Calculated properties

According to LDA, cubic LiO (F-43m) has a density of states within about 0.2 eV of the Fermi level of 1.769 states/eV per atom, a mean Fermi velocity of 1.750 10⁵ m/s and an energy relative to the P63/mmc structure of 798.8 meV/atom. At the PBEsol level, hexagonal AgFeO₂ (P6₃/mmc) (AFM ↑↑↓↓) shows a mean distance to the nearest neighbour of 1.967 Å. According to r2SCAN, tetragonal YLi₂Sn₂ (P4/nmm) (remark: doubtful: it relaxed to a cell whose proportions differ from the given one's by over 8%) has a formation energy of -0.52 eV/atom. At the r2SCAN level, orthorhombic Fe₅SbAs₃ (Imm2) (strained +4.5% in shear between [001] and [100]) shows a magnetic moment of 1.46 μB/atom. At the MACE-MPA-0 (machine-learned potential) level, rhombohedral CdHg₂ZnTe₄ (R3m) shows a volume of 35.1 Å³/atom. According to MS1, triclinic AlInTeS₅ (P1) has an electron effective mass of 0.86 m_e. At the r2SCAN level, orthorhombic La₂Sn₂Ge (Cmcm) shows a density of states within about 0.2 eV of the Fermi level of 0.648 states/eV per atom. At the HSE06+D3 level, triclinic C₁₂H₁₄Cl₂N₂O₈ (P-1) shows a longest distance from H to its first shell of neighbours of 1.087 Å. At the PET-OMat-S (machine-learned potential) level, hexagonal Sc₃RuGa₂Zn₃ (P-62m) shows a bulk modulus of 89 GPa. At the PBEsol level, hexagonal VMnCo₆ (P-6m2) shows a lowest optical phonon at the zone centre (negative if imaginary) of 164.9 cm⁻¹. According to HSE06, cubic Mg₂SnSe₄ (Fd-3m) has a calculated band gap of 0.45 eV. According to PET-OMAD-S+D3(BJ) (machine-learned potential), CF4 (C2/c) (at 8 GPa) has a volume of 9.4 Å³/atom. As measured, CF4 (C2/c) at ambient pressure has a volume of 13.28 Å³/atom (diffraction).